DFT results

Task: estimate the r2SCAN+D4 result for Bi2Sb2Te3 (space group R-3m, rhombohedral).
Answer: total magnetic moment per atom 0.00 Bohr magnetons per atom

Task: estimate the r2SCAN+rVV10 result for MnC3S (space group C2/m, monoclinic).
Answer: maximum on-site magnetic moment 4.19 μB, saturation magnetic polarisation J_s 0.00 T, modulus of the electron spin polarization P(E_F) 0.0 % and ferromagnetic stabilization energy relative to the lowest competing magnetic order -187 meV per magnetic atom

Task: estimate the r²SCAN result for LiGdSn2 (space group Cmcm).
Answer: enthalpy of formation -0.53 eV per atom

Task: estimate the r2SCAN+rVV10 result for Cu2BI5 (space group C2, monoclinic).
Answer: calculated energy band gap 2.10 eV

Task: estimate the r²SCAN result for LiGaRh4O8 (space group F-43m) (remark: the magnetic order is undecided).
Answer: total magnetic moment per atom 0.00 Bohr magnetons per atom

Q: What does GGA-PBE give for GdNiSi (space group P-6m2)?
A: The atomic volume is 18.7 Å^3/atom.

Task: estimate the r2SCAN+rVV10 result for Na4TlBr5 (space group I4/m, tetragonal).
Answer: calculated energy band gap 3.76 eV

Q: What does r²SCAN give for LaNiIr3Be4 (space group P4/mmm, tetragonal)?
A: The total magnetic moment per atom is 0.00 Bohr magnetons per atom.

Task: estimate the GGA-PBE result for LuIrIn5 (space group P4/mmm, tetragonal).
Answer: theoretical density 9.63 g/cc, energy relative to competing phases -1 meV atom⁻¹, cohesive energy E_c 3.58 eV per atom and D(E_F) 0.37 per eV per atom

Task: estimate the HSE result for TlScMo2O8 (space group P-3m1, trigonal).
Answer: calculated energy band gap 4.81 eV

Task: estimate the r2SCAN+rVV10 result for kagome metal KV3Sb5.
Answer: maximum on-site magnetic moment 1.18 μB and modulus of the electron spin polarization P(E_F) 32 %

Q: What does HSE give for Lu2MgO4 (space group Fd-3m, cubic)?
A: The calculated energy band gap is 5.44 eV.

Q: What does r2SCAN+rVV10 give for ZnCN2 (space group I-4m2, tetragonal)?
A: The atomic volume is 12.8 Å^3/atom.
Measurements on ZnCN2 (I-42d) find a volume of 13.16 Å³/atom (293 K, diffraction).

Task: estimate the r2SCAN+rVV10 result for BaTi(BO3)2 (space group R-3c, rhombohedral).
Answer: calculated energy band gap 2.89 eV

Task: estimate the r2SCAN+rVV10 result for wurtzite HgTe.
Answer: theoretical density 7.84 g/cc, energy relative to competing phases 8 meV atom⁻¹, cohesive energy E_c 1.78 eV per atom and D(E_F) 0.00 per eV per atom
Measurements on HgTe (F-43m) find a cohesive energy of 1.6 eV per atom (298 K). Measurements on HgTe (coloradoite, F-43m) find a density of 8.0855 g/cm³ (X-ray).

Task: estimate the r²SCAN result for Cs2NaNbF6 (space group Fm-3m).
Answer: total magnetic moment per atom 0.00 Bohr magnetons per atom